Simulation summary

When HfTe5 [Cmcm] (+3% uniaxial strain parallel to [001]) is calculated with r2SCAN+D3(BJ), the average volume per atom is 34.1 Å3/atom. Experiment gives unstrained HfTe5 (Cmcm) a volume of 32.95 Å³/atom (diffraction).
We ran DFT-PBEsol on W3Se4 [R-3] and found that its average volume per atom is 20.7 Å3/atom.
We ran MACE-MPA-0 (machine-learned potential) on ZnO [P63mc] and found that its average volume per atom is 12.4 Å3/atom.
When ordered SnTe0.75Se0.25 [Pm-3m] is calculated with rMS-RPBEl, the average volume per atom is 30.7 Å3/atom.
When PtPdNi2 [R-3m] (spin-unpolarized) is calculated with DFT-r2SCAN, the average volume per atom is 13.0 Å3/atom.
We ran DFT-r2SCAN on CuAg3Hg2Si2S8 [P1] and found that its average volume per atom is 21.5 Å3/atom.
We ran DFT-PBEsol on NaLiMoO4 [I-4] and found that its average volume per atom is 16.1 Å3/atom.
We ran AM05 on Nb6GaPt [Pm-3] and found that its average volume per atom is 17.0 Å3/atom.
When CuGaSe2 [P42/m] is calculated with DFT-PBEsol, the average volume per atom is 26.1 Å3/atom. Experimentally, CuGaSe2 (I-42d) has a volume of 21.76 Å³/atom (293 K, diffraction).
We ran DFT-r2SCAN on OII-HfO2 (under biaxial strain of -3% in the (001) plane) and found that its average volume per atom is 9.4 Å3/atom. As measured, unstrained HfO2 (P21/c) has a volume of 11.53 Å³/atom (diffraction).
We ran SevenNet-0 (machine-learned potential) on ilmenite NiTiO3 [R-3] (P = 4 GPa) and found that its average volume per atom is 10.1 Å3/atom. In experiments on NiTiO3 (R-3) at ambient pressure, the volume is 10.11 Å³/atom (diffraction).
When C16H10HgN4S4 [C2] (P = 3 GPa) is calculated with rVV10, the average volume per atom is 10.7 Å3/atom. When C16H10HgN4S4 (C2) at ambient pressure is measured, the volume is 12.51 Å³/atom (105 K, diffraction).
When Au2SnBi [Amm2] is calculated with DFT-PBEsol, the average volume per atom is 23.9 Å3/atom.
When TiNbAl6 [Cmme] is calculated with DFT-PBEsol, the average volume per atom is 15.7 Å3/atom.
When MgS [P3m1] is calculated with PET-OMat-S+D3(BJ) (machine-learned potential), the average volume per atom is 22.2 Å3/atom. Experiment gives MgS (Fm-3m) a volume of 17.61 Å³/atom (diffraction).
When HfMoSe4 [P-3m1] is calculated with r2SCAN+rVV10, the average volume per atom is 22.7 Å3/atom.
When RhNi6Au [P4/mmm] is calculated with PET-OMat-S (machine-learned potential), the average volume per atom is 12.2 Å3/atom.
When YPdMn [Pmma] is calculated with DFT-r2SCAN (remark: not the ground state; doubtful), the average volume per atom is 19.0 Å3/atom.
When RhNi3Cu3Al [R3m] is calculated with DFT-PBEsol, the average volume per atom is 11.5 Å3/atom.
When HgAlNO [Pmma] is calculated with DFT-HSE06, the average volume per atom is 15.9 Å3/atom.
When C14H16Cl2N2O6 [P-1] is calculated with r2SCAN+rVV10, the average volume per atom is 9.2 Å3/atom. In the lab, C14H16Cl2N2O6 (P-1) shows a volume of 9.91 Å³/atom (180 K, diffraction).
When TiNi4Al5 [P4/mmm] is calculated with MEAM (force field) (remark: doubtful: it relaxed to a cell whose proportions differ from the given one's by over 8%), the average volume per atom is 12.9 Å3/atom.
We ran PET-MAD-S 1.6+D3(BJ) (machine-learned potential) on C2H4Sb4 [Cc] (P = 4.5 GPa) and found that its average volume per atom is 15.1 Å3/atom.
We ran SevenNet-l3i5 (machine-learned potential) on MnCu5Al [P4/mmm] (remark: not the ground state) and found that its average volume per atom is 13.4 Å3/atom.